Computed values

* AlB2-type titanium diboride (space group P6/mmm), -1.5% biaxial strain in the (0001) plane: RPBE D(E) averaged from about 0.2 eV below to about 0.2 eV above EF 0.131 states/eV per atom, polarization-averaged intraband plasma energy 3.726 eV, Drude plasma frequency for light polarized in the basal plane 3.810 eV, c-axis unscreened plasma energy 3.552 eV, direction-averaged ρλ 22.43 10⁻¹⁶ Ω m², ab-plane ρ × λ 20.81 10⁻¹⁶ Ω m²
* β-lanthanum: r²SCAN polarization-averaged intraband plasma energy 5.300 eV, direction-averaged ρλ 8.289 10⁻¹⁶ Ω m²
* rhombohedral antimony, at 2 GPa: r²SCAN (remark: doubtful) D(E) averaged from about 0.2 eV below to about 0.2 eV above EF 0.122 states/eV per atom
* TaNbN₂ (space group P6̄m2): PET-OMat-S (machine-learned potential) ΔEf -1.2 eV atom⁻¹
* zinc-blende AlP (space group F-43m): GGA-PBE calculated lowest direct band-gap energy E_dir 3.249 eV [measured: smallest direct gap = 3.6 eV (298 K, at zone centre)]
* GeSiC₂ (space group R3m), +0.8% biaxial strain in the (0001) plane: PET-MAD-S 1.6 (machine-learned potential) E(ε) − E(0) 2.020 meV/atom, mean in-plane normal stress in the tension-positive convention 3.495 GPa
* vanadium monoselenide (space group P6₃/mmc): GGA-PBEsol (remark: not the ground state) D(E) averaged from about 0.2 eV below to about 0.2 eV above EF 0.997 states/eV per atom, spin polarization near EF 42.21 %, maximum local spin moment 1.684 μ_B, polarization-averaged intraband plasma energy 3.615 eV, Drude plasma frequency for light polarized in the basal plane 2.679 eV, c-axis unscreened plasma energy 4.985 eV
* L12 AuCu₃: GGA-PBEsol (remark: without LO-TO splitting) ω_max(Γ) 224 cm^-1
* hcp cadmium, at 4 GPa: r²SCAN V/N 20 Å^3/atom [measured: Cd (P63/mmc) at ambient pressure: volume = 21.59 Å³/atom (diffraction)]
* gold, +2% biaxial strain in the (001) plane, other dimensions held: PET-OMat-S (machine-learned potential) E(ε) − E(0) 10.88 meV/atom, mean in-plane normal stress in the tension-positive convention 4.543 GPa
* hcp scandium, -4.5% uniaxial strain along [0001]: GGA-PBE (remark: without LO-TO splitting) ω_max(Γ) 270 cm^-1 [measured: unstrained Sc (P63/mmc): highest zone-centre phonon = 230.5 cm⁻¹ (inelastic neutron scattering)]
* potassium iodide (space group Fm3̄m): GGA-PBE bulk elastic modulus 11 GPa [measured: bulk modulus = 11.7 GPa (NaCl structure, 298 K, adiabatic)]
* LaPbTe₂ (space group P4/mmm): GGA-PBEsol calculated density 7.456 g/cm^3, mean NN distance 3.214 Å, average distance between La and its 6 nearest neighbours 3.223 Å, average distance between Pb and its 6 nearest neighbours 3.223 Å
* NiB (space group Cmcm), +2% biaxial strain in the (001) plane: PET-MAD-S 1.6 (machine-learned potential) lowest zone-centre optic mode frequency (negative when imaginary) 175.9 cm^-1
* HfPtSi (space group F4̄3m), +1.5% biaxial strain in the (111) plane, other dimensions held: RPBE calculated lowest direct band-gap energy E_dir 1.804 eV
* fluorite-type titanium hydride, at 4.5 GPa: GGA-PBE V/N 7 Å^3/atom [measured: TiH2 (Fm-3m) at ambient pressure: volume = 7.25 Å³/atom (diffraction)]
* rock-salt lead selenide (space group Fm3̄m), +2.25% biaxial strain in the (001) plane, other dimensions held: GGA-PBEsol me* 0.12 m0 [measured: unstrained PbSe (Fm-3m): electron mass = 0.07 m_e (300 K)]
* Ge₂SiC (space group P4̄m2), -3% biaxial strain in the (001) plane: GFN1-xTB (tight binding) D(E) averaged from about 0.2 eV below to about 0.2 eV above EF 0.133 states/eV per atom, E(ε) − E(0) 17.32 meV/atom, mean in-plane normal stress in the tension-positive convention -5.239 GPa
* rhombohedral barium titanate, +1.5% uniaxial strain along [0001]: PET-MAD-S 1.6 (machine-learned potential) V/N 13 Å^3/atom [measured: unstrained BaTiO3 (R3m): volume = 12.83 Å³/atom (diffraction)]
* potassium tetrabromoplatinate(II) (space group P4/mmm), -1% biaxial strain in the (001) plane: PET-MAD-S 1.6 (machine-learned potential) V/N 33 Å^3/atom
* Au2S (space group Pn-3m), at 2 GPa: GGA-PBEsol (remark: without LO-TO splitting) ω_max(Γ) 424 cm^-1
* NiRu (space group P4/mmm): AM05 calculated electronic band gap 0.0 eV
* NaCl-type scandium arsenide, +2.4% biaxial strain in the (001) plane: r²SCAN intrinsic resistivity at 300 K 22 μΩ-cm [measured: unstrained ScAs (Fm-3m): resistivity = 219 μΩ cm (powder, 300 K, four-lead)]
* B2 TiOs (space group Pm-3m): GGA-PBEsol V/N 14 Å^3/atom [measured: volume = 14.61 Å³/atom (diffraction)]
* α-germanium telluride (space group R3m), at 0.5 GPa: GGA-PBEsol Voigt–Reuss–Hill shear modulus 35.05 GPa, VRH Young's modulus 84.21 GPa, C11 110.1 GPa, C12 20.13 GPa, C13 28.29 GPa [measured: GeTe (R3m) at ambient pressure: shear modulus = 23.4 GPa (ultrasonic pulse-echo time of flight); GeTe (rhombohedral, R3m) at ambient pressure: Young's modulus = 58.5 GPa (ceramic, 300 K, derived from ultrasonic sound velocities)]
* α-aluminum hydride, at 10 GPa: GGA-PBE hole effective mass (harmonic mean over directions) 1.038 m0
* Cu₂ICl (space group P4̄m2): GGA-PBE V/N 24 Å^3/atom
* TaCoCuAl (space group P4mm): GGA-PBEsol lowest zone-centre optic mode frequency (negative when imaginary) 136.3 cm^-1, e-ph resistivity at room temperature (I ∥ ab) 21.97 μΩ-cm, c-axis electron-phonon resistivity at room temperature 36.32 μΩ-cm, e-ph coupling constant 0.459, electron mean free path λ (300 K) 6.840 nm
* W₂IrPt (space group Pmm2): PET-OMAD-S (machine-learned potential) (remark: without LO-TO splitting) ω_max(Γ) 189 cm^-1
* rock-salt magnesium sulfide: PBE0 calculated electronic band gap 4.6 eV
* nickel disilicide (space group Fm3̄m), at 2 GPa: GGA-PBEsol intrinsic resistivity at 300 K 11 μΩ-cm [measured: NiSi2 (Fm-3m) at ambient pressure: resistivity = 50 μΩ cm]
* Nb₂AlC MAX phase: r²SCAN intrinsic resistivity at 300 K 16 μΩ-cm [measured: resistivity = 39 μΩ cm (295 K)]